Formula & Space group & System & Theory & Result & experiment \\
\hline
SrRhZnAl$_2$ intermetallic & I4mm & - & HSE & computed band gap 0.00 eV & - \\
LuScNb2O8 & Cm & on the lattice of LuAlNb2O8 & HSE & lowest optical phonon at the zone centre (negative if imaginary) 72.81 cm⁻¹ & - \\
FrCdCl$_3$ (francium cadmium chloride) & P6$_3$/mmc & - & PET-MAD-S 1.6 (machine-learned potential) & formation energy -1.80 eV/atom & - \\
GaSi$_5$ (gallium silicide) & P$\bar{6}$m2 & - & r²SCAN & volume 14.5 Å³/atom & - \\
K2ThCu2S4 & C2/m & at 1.5 GPa & HSE & longest distance from S to its first shell of neighbours 2.414 Å; change in volume -3.488 % & - \\
β-CuPd & - & at 4 GPa & HSE & computed band gap 0.00 eV & CuPd (Pm-3m) at ambient pressure: band gap 0 eV (metallic, no gap) \\
C$_6$Ge$_5$W & C222 & - & r2SCAN+SOC & density of states within about 0.4 eV of the Fermi level 0.303 states/eV per atom & - \\
Ta3Mo5 & C2 & - & PET-OMAD-S (machine-learned potential) & volume 16.1 Å³/atom & - \\
KLi$_2$P (potassium lithium phosphide) & R3m & - & BLYP & elastic constant C33 46.45 GPa; elastic constant C44 3.30 GPa; Poisson's ratio (Hill average) 0.262 & - \\
ordered Al$_{0.5}$Ga$_{0.5}$N & Cm & - & GGA-PBEsol & shear modulus (Hill average) 112.9 GPa; Young's modulus (Hill average) 284.1 GPa; highest zone-centre vibration of the computed cell 704.8 cm⁻¹; energy of mixing from AlN and GaN in the P63mc structure 5.434 meV/atom; Poisson's ratio (Hill average) 0.258; Vickers hardness (empirical estimate) 17.05 GPa & - \\
AlGa$_3$NPSb$_2$ & Pm & - & BLYP & density of states within about 0.4 eV of the Fermi level 0.110 states/eV per atom & - \\
BeZnTe2 & P-4m2 & - & GW (G₀W₀@r2SCAN) & computed band gap 2.77 eV & - \\